First-principles data

Formula	Symmetry	Method	Average volume per atom [Å^3/atom]	expt.
KSbO3-type Ru3Bi3O11	-	DFT (r2SCAN)	11.9	volume = 11.84 Å³/atom (diffraction)
MgZn2Be3Te6	C2	r²SCAN+rVV10	25.9	-
KTlGaAlSe4	P-42c	hybrid DFT (HSE06)	26.8	-
Ga16PtCa7Se16S16	P2	r²SCANh	23.9	-
Ba7LaTa15TcO48	P3	PBE0	15.4	-
VAlLaSrO6	I-4	hybrid DFT (HSE06)	11.1	-
TaZr2GaO8	I-4	DFT (r2SCAN)	10.8	-
Hg2OCl2	P-1	r²SCAN+D4	23.3	-
RuSbAs	Pmn21	r²SCAN+rVV10	19.0	-
Ru2LaGe2	I4/mmm	DFT (PBEsol)	18.3	-
PtV8Si7As8	P-4m2	DFT (r2SCAN)	14.5	-
FeHfSb	F-43m	DFT (r2SCAN)	19.1	-